{"compound": "rhombohedral lithium metal", "space_group": "R-3m", "method": "WC", "average volume per atom [Å3/atom]": 20.1, "observed": "Li (Im-3m): volume = 21.61 Å³/atom (293 K, diffraction)"}
{"compound": "hexagonal ThFePb", "space_group": "P-62m", "method": "SevenNet-0 (machine-learned potential)", "average volume per atom [Å3/atom]": 22.3}
{"compound": "K2ClBr", "space_group": "R-3m", "method": "DFT-PBE", "average volume per atom [Å3/atom]": 35.3}
{"compound": "trigonal ordered InAs0.5Sb0.5", "space_group": "P3m1", "method": "SevenNet-l3i5 (machine-learned potential)", "average volume per atom [Å3/atom]": 33.0}
{"compound": "cubic Sc4Al3Ru", "space_group": "Im-3m", "method": "PET-OMat-S (machine-learned potential)", "average volume per atom [Å3/atom]": 18.5}
{"compound": "Mg2Sn3O8", "space_group": "C2/m", "method": "rigid-ion Morse (force field)", "average volume per atom [Å3/atom]": 12.5}
{"compound": "orthorhombic selenium trioxide", "space_group": "Pnma", "method": "DFT-PBE", "average volume per atom [Å3/atom]": 10.5, "observed": "SeO3 (P-421c): volume = 15.32 Å³/atom (diffraction)"}
{"compound": "monoclinic GaAlSe3", "space_group": "Cc", "method": "DFT-PBE", "average volume per atom [Å3/atom]": 26.2}